First-principles data

| crystal | symmetry | system | theory | remark | result | measured |
|---|---|---|---|---|---|---|
| B2 ruthenium monoaluminide | Pm-3m, cubic | - | GGA-PBEsol | - | electronic density of states near the Fermi level (within about 0.2 eV) 0.778 states/eV per atom; average Fermi velocity 5.671 10⁵ m/s; Drude plasma energy ħω_p averaged over directions 7.863 eV; direction-averaged ρλ 5.534 10⁻¹⁶ Ω m² | - |
| hexagonal BaAu2 | P6/mmm, hexagonal | +1% biaxial strain in the (10-10) plane | optB88-vdW | - | electronic density of states near the Fermi level (within about 0.2 eV) 0.323 states/eV per atom; average Fermi velocity 6.206 10⁵ m/s; energy difference ΔE with respect to the unstrained lattice 0.783 meV/atom; average in-plane stress (tensile positive) 0.520 GPa | - |
| AlB2-type zirconium boride | - | - | GGA-PBEsol | - | electronic density of states near the Fermi level (within about 0.2 eV) 0.098 states/eV per atom; Drude plasma energy ħω_p averaged over directions 4.413 eV; basal-plane Drude plasma energy ħω_p 4.510 eV; bare c-axis plasma frequency ω_p,c 4.213 eV; direction-averaged ρλ 23.25 10⁻¹⁶ Ω m²; resistivity–mean free path product in the basal plane 22.13 10⁻¹⁶ Ω m² | - |
| Au2Bi | Fd-3m | at 4 GPa | GGA-PBEsol | - | electronic density of states near the Fermi level (within about 0.2 eV) 0.222 states/eV per atom; G_Hill 34.07 GPa; VRH Young's modulus 94.75 GPa; elastic tensor component C11 180.4 GPa; elastic tensor component C12 125.9 GPa; elastic tensor component C44 39.58 GPa | - |
| hexagonal SrSi2 (strontium disilicide) | P6/mmm, hexagonal | on the lattice of SrGa2 | r²SCAN | - | electronic density of states near the Fermi level (within about 0.2 eV) 0.592 states/eV per atom; average Fermi velocity 6.403 10⁵ m/s; Drude plasma energy ħω_p averaged over directions 5.556 eV; basal-plane Drude plasma energy ħω_p 6.460 eV; bare c-axis plasma frequency ω_p,c 3.023 eV; direction-averaged ρλ 12.22 10⁻¹⁶ Ω m² | - |
| hexagonal LaGa2 | P6/mmm, hexagonal | - | GGA-PBE | - | electronic density of states near the Fermi level (within about 0.2 eV) 0.539 states/eV per atom; average Fermi velocity 4.700 10⁵ m/s | - |
| bcc molybdenum | - | +4.5% shear strain between [110] and [001] | PW91 | - | electronic density of states near the Fermi level (within about 0.2 eV) 0.619 states/eV per atom; average Fermi velocity 8.139 10⁵ m/s; Drude plasma energy ħω_p averaged over directions 8.931 eV; direction-averaged ρλ 5.729 10⁻¹⁶ Ω m² | Mo (Im-3m): product of resistivity and mean free path = 7.7 10⁻¹⁶ Ω m² (film, 295 K, by Fuchs' model, Fuchs-Sondheimer fit of resistivity against thickness); unstrained Mo (Im-3m): plasma energy = 7.2 eV (295 K, Drude fit) |
| trigonal NiCuGa | P3m1, trigonal | - | LDA (VWN) | - | electronic density of states near the Fermi level (within about 0.2 eV) 0.551 states/eV per atom; average Fermi velocity 4.840 10⁵ m/s | - |
| white tin (elemental tin) | - | +2.4% biaxial strain in the (001) plane, other dimensions held | WC | - | electronic density of states near the Fermi level (within about 0.2 eV) 0.508 states/eV per atom; average Fermi velocity 12.60 10⁵ m/s; Drude plasma energy ħω_p averaged over directions 8.916 eV; basal-plane Drude plasma energy ħω_p 9.229 eV; bare c-axis plasma frequency ω_p,c 8.255 eV; direction-averaged ρλ 8.428 10⁻¹⁶ Ω m² | - |
| Tl | P63/mmc | - | GGA-PBEsol | - | electronic density of states near the Fermi level (within about 0.2 eV) 0.410 states/eV per atom; average Fermi velocity 11.62 10⁵ m/s; G_Hill 5.88 GPa; VRH Young's modulus 16.71 GPa; elastic tensor component C11 38.86 GPa; elastic tensor component C12 34.07 GPa | shear modulus = 2.67 GPa, Young's modulus = 8.1 GPa (hexagonal), C11 = 40.8 GPa (hexagonal, single crystal, 298 K, adiabatic), C12 = 35.4 GPa (hexagonal, single crystal, 298 K, adiabatic) |
| cubic AuCuIn | F-43m, cubic | - | GGA-PBEsol | - | electronic density of states near the Fermi level (within about 0.2 eV) 0.395 states/eV per atom; average Fermi velocity 10.96 10⁵ m/s; elastic tensor component C11 95.91 GPa; elastic tensor component C12 100.0 GPa; elastic tensor component C44 -2.68 GPa | - |
| β-tin elemental silicon | - | - | r²SCAN | - | electronic density of states near the Fermi level (within about 0.2 eV) 0.329 states/eV per atom; average Fermi velocity 13.14 10⁵ m/s; E − E_lonsdaleite 422.7 meV/atom | - |
| fcc niobium dihydride | - | - | GGA-PBEsol | - | electronic density of states near the Fermi level (within about 0.2 eV) 0.321 states/eV per atom; average Fermi velocity 5.572 10⁵ m/s; Drude plasma energy ħω_p averaged over directions 6.005 eV; direction-averaged ρλ 8.122 10⁻¹⁶ Ω m² | - |
| Ta | Im-3m | at 1.5 GPa | r²SCAN | - | electronic density of states near the Fermi level (within about 0.2 eV) 1.242 states/eV per atom; average Fermi velocity 6.247 10⁵ m/s; Drude plasma energy ħω_p averaged over directions 8.945 eV; direction-averaged ρλ 4.288 10⁻¹⁶ Ω m² | Ta (Im-3m) at ambient pressure: plasma energy = 7.2 eV (295 K, Drude fit) |
| Zr2Ni | I4/mcm | -1.2% uniaxial strain along [100] | LDA | - | electronic density of states near the Fermi level (within about 0.2 eV) 1.015 states/eV per atom | - |
| K | Im-3m | - | PBEsol+SOC | - | electronic density of states near the Fermi level (within about 0.2 eV) 0.753 states/eV per atom; average Fermi velocity 8.128 10⁵ m/s | - |
| Heusler TiNi2Sn | - | - | LDA | - | electronic density of states near the Fermi level (within about 0.2 eV) 0.625 states/eV per atom; average Fermi velocity 3.203 10⁵ m/s | - |
| LiNi2Sn | Fm-3m | - | r²SCAN | - | electronic density of states near the Fermi level (within about 0.2 eV) 0.603 states/eV per atom; average Fermi velocity 5.385 10⁵ m/s | - |
| cubic TaNb2 | Fd-3m, cubic | - | WC | - | electronic density of states near the Fermi level (within about 0.2 eV) 0.750 states/eV per atom | - |
| hcp elemental magnesium | P63/mmc, hexagonal | at 2 GPa | GGA-PBEsol | - | electronic density of states near the Fermi level (within about 0.2 eV) 0.396 states/eV per atom; average Fermi velocity 9.830 10⁵ m/s; Drude plasma energy ħω_p averaged over directions 7.686 eV; basal-plane Drude plasma energy ħω_p 7.554 eV; bare c-axis plasma frequency ω_p,c 7.944 eV; direction-averaged ρλ 9.530 10⁻¹⁶ Ω m² | - |
| β-LiAl | Fd-3m | at 10 GPa | RPBE | - | electronic density of states near the Fermi level (within about 0.2 eV) 0.155 states/eV per atom; average Fermi velocity 5.261 10⁵ m/s | - |
| orthorhombic FeSe2 (iron diselenide) | Pnnm, orthorhombic | on the lattice of FeTe2 | GGA-PBE | - | electronic density of states near the Fermi level (within about 0.2 eV) 0.990 states/eV per atom; spin polarization near the Fermi level -41.15 %; maximum local spin moment 2.203 μB | - |
| hexagonal TiZr2NbN4 | P-6m2, hexagonal | on the lattice of HfZr2NbN4 | r²SCAN | - | electronic density of states near the Fermi level (within about 0.2 eV) 0.429 states/eV per atom | - |
| L12 LiAl3 | - | - | revPBE | - | electronic density of states near the Fermi level (within about 0.2 eV) 0.322 states/eV per atom; average Fermi velocity 11.54 10⁵ m/s | - |
| hexagonal TiW2N3 | P-6m2, hexagonal | - | GGA-PBEsol | - | electronic density of states near the Fermi level (within about 0.2 eV) 0.363 states/eV per atom; Drude plasma energy ħω_p averaged over directions 4.225 eV; basal-plane Drude plasma energy ħω_p 4.594 eV; bare c-axis plasma frequency ω_p,c 3.369 eV; direction-averaged ρλ 12.29 10⁻¹⁶ Ω m²; resistivity–mean free path product in the basal plane 10.88 10⁻¹⁶ Ω m² | - |
| trigonal CaZn2Sb2 | P-3m1, trigonal | -0.5% biaxial strain in the (0001) plane | optB86b-vdW | - | electronic density of states near the Fermi level (within about 0.2 eV) 0.040 states/eV per atom; energy difference ΔE with respect to the unstrained lattice 0.354 meV/atom; average in-plane stress (tensile positive) -0.488 GPa | - |
| tetragonal hafnium(II) hydride | - | -0.8% biaxial strain in the (001) plane | LDA | - | electronic density of states near the Fermi level (within about 0.2 eV) 0.180 states/eV per atom; average Fermi velocity 4.789 10⁵ m/s; Drude plasma energy ħω_p averaged over directions 4.044 eV; basal-plane Drude plasma energy ħω_p 3.990 eV; bare c-axis plasma frequency ω_p,c 4.150 eV; direction-averaged ρλ 18.16 10⁻¹⁶ Ω m² | - |
| L10 PtZn | - | at 5 GPa | r²SCAN | - | electronic density of states near the Fermi level (within about 0.2 eV) 0.200 states/eV per atom; average Fermi velocity 12.02 10⁵ m/s | - |
| theta-tantalum(III) nitride | P-6m2, hexagonal | +1.5% uniaxial strain along [1-100] | GGA-PBE | - | electronic density of states near the Fermi level (within about 0.2 eV) 0.032 states/eV per atom; energy difference ΔE with respect to the unstrained lattice 4.175 meV/atom; σ (uniaxial, tension positive) 8.148 GPa | - |
| cubic LiPdGa2 | Fm-3m, cubic | - | GGA-PBEsol | - | electronic density of states near the Fermi level (within about 0.2 eV) 0.229 states/eV per atom; average Fermi velocity 10.57 10⁵ m/s; G_Hill 33.29 GPa; VRH Young's modulus 89.82 GPa; elastic tensor component C11 112.3 GPa; elastic tensor component C12 92.72 GPa | - |
| cubic rhenium(VI) oxide | - | -0.75% uniaxial strain along [110] | GGA-PBE | doubtful | electronic density of states near the Fermi level (within about 0.2 eV) 0.218 states/eV per atom | - |
| cubic YB6 (yttrium hexaboride) | Pm-3m, cubic | +3% biaxial strain in the (001) plane | GGA-PBEsol | - | electronic density of states near the Fermi level (within about 0.2 eV) 0.129 states/eV per atom; energy difference ΔE with respect to the unstrained lattice 25.09 meV/atom; average in-plane stress (tensile positive) 13.04 GPa | - |